First-principles data

* MoNb (No. 221): PBEsol Poisson's ratio (Voigt–Reuss–Hill average) 0.334, longitudinal wave speed c_L in a polycrystal 6.026 km s⁻¹, v_t (polycrystal) 3.010 km s⁻¹, Debye characteristic temperature from elastic data 396.5 K; vs measured: Nb0.5Mo0.5 (alloy, bcc, Im-3m): Debye temperature 380 K (calorimetric)
* zinc-blende CdTe, ε_biax = -1.5% in the (110) plane: PBEsol Poisson's ratio (Voigt–Reuss–Hill average) 0.360, longitudinal wave speed c_L in a polycrystal 3.275 km s⁻¹, v_t (polycrystal) 1.530 km s⁻¹, Debye characteristic temperature from elastic data 158.6 K; vs measured: unstrained CdTe (cubic, F-43m): Debye temperature 162 K (300 K); unstrained CdTe (zincblende, F-43m): Poisson's ratio 0.41, longitudinal speed of sound 3.4 km/s (300 K), transverse speed of sound 1.7 km/s (300 K)
* rock-salt LiH, P = 5 GPa: PBEsol Poisson's ratio (Voigt–Reuss–Hill average) 0.113, longitudinal wave speed c_L in a polycrystal 11.73 km s⁻¹, v_t (polycrystal) 7.750 km s⁻¹, Debye characteristic temperature from elastic data 1319 K; vs measured: LiH (Fm-3m) at ambient pressure: Poisson's ratio 0.086 (polycrystal, 298 K, 6Li isotope, ultrasound), longitudinal speed of sound 10.67 km/s (polycrystal, 298 K, 6Li isotope, ultrasound), transverse speed of sound 7.18 km/s (polycrystal, 298 K, 6Li isotope, ultrasound), Debye temperature 1083 K (300 K, from elastic constants, from ultrasonic elastic constants)
* C15 CaAl2 (Fd-3m): PBEsol Poisson's ratio (Voigt–Reuss–Hill average) 0.197, longitudinal wave speed c_L in a polycrystal 6.924 km s⁻¹, v_t (polycrystal) 4.253 km s⁻¹, Debye characteristic temperature from elastic data 507.1 K
* NbVCN (No. 25): PBEsol Poisson's ratio (Voigt–Reuss–Hill average) 0.260, longitudinal wave speed c_L in a polycrystal 8.784 km s⁻¹, v_t (polycrystal) 5.003 km s⁻¹, Debye characteristic temperature from elastic data 772.4 K
* half-Heusler ZrCoSb (F-43m): PBEsol Poisson's ratio (Voigt–Reuss–Hill average) 0.262, longitudinal wave speed c_L in a polycrystal 5.646 km s⁻¹, v_t (polycrystal) 3.205 km s⁻¹, Debye characteristic temperature from elastic data 403.2 K; vs measured: longitudinal speed of sound 5.623 km/s, transverse speed of sound 3.134 km/s (quoted via Li et al. 2015), Debye temperature 376 K (polycrystal, 96% dense, from elastic constants, from pulse-echo sound velocities)
* antiperovskite MgCNi₃: PBEsol Poisson's ratio (Voigt–Reuss–Hill average) 0.351, longitudinal wave speed c_L in a polycrystal 6.506 km s⁻¹, v_t (polycrystal) 3.118 km s⁻¹, Debye characteristic temperature from elastic data 473.0 K; vs measured: Debye temperature 287 K (cubic antiperovskite, ceramic, calorimetric, specific heat at 8 T)
* fcc Ca (Fm-3m): PBEsol Poisson's ratio (Voigt–Reuss–Hill average) 0.300, longitudinal wave speed c_L in a polycrystal 4.208 km s⁻¹, v_t (polycrystal) 2.250 km s⁻¹, Debye characteristic temperature from elastic data 217.7 K; vs measured: Poisson's ratio 0.31 (348 K), longitudinal speed of sound 4180 m/s (α (Cu type, fcc)), transverse speed of sound 2210 m/s, or 2.21 km/s (α (Cu type, fcc)), Debye temperature 234 K (calorimetric, low-temperature limit, T to 0 K)
* AuK₃O (No. 221): PBEsol Poisson's ratio (Voigt–Reuss–Hill average) 0.252, longitudinal wave speed c_L in a polycrystal 3.134 km s⁻¹, v_t (polycrystal) 1.805 km s⁻¹, Debye characteristic temperature from elastic data 196.1 K
* rock-salt NaBr: LDA Poisson's ratio (Voigt–Reuss–Hill average) 0.275, longitudinal wave speed c_L in a polycrystal 3.608 km s⁻¹, v_t (polycrystal) 2.009 km s⁻¹, Debye characteristic temperature from elastic data 230.5 K; vs measured: Poisson's ratio 0.264 (NaCl structure, polycrystal, 298 K, Voigt-Reuss-Hill average of single-crystal constants, from single-crystal elastic constants), longitudinal speed of sound 3.28 km/s (at 298 K), transverse speed of sound 1.928 km/s (rock salt, 298 K, Hill average of single-crystal elastic constants, ultrasonic pulse), Debye temperature 224.6 K (from elastic constants, ultrasonic elastic constants at low temperature)
* HgF2 (Fm-3m): PBE Poisson's ratio (Voigt–Reuss–Hill average) 0.435, longitudinal wave speed c_L in a polycrystal 3.417 km s⁻¹, v_t (polycrystal) 1.158 km s⁻¹, Debye characteristic temperature from elastic data 158.9 K
* rock-salt NaCl: PBE Poisson's ratio (Voigt–Reuss–Hill average) 0.249, longitudinal wave speed c_L in a polycrystal 4.513 km s⁻¹, v_t (polycrystal) 2.608 km s⁻¹, Debye characteristic temperature from elastic data 302.7 K; vs measured: Poisson's ratio 0.25 (rock salt), longitudinal speed of sound 4.6 km/s (halite), transverse speed of sound 2.65 km/s (halite), Debye temperature 308 K (calorimetric, from low-temperature specific heat)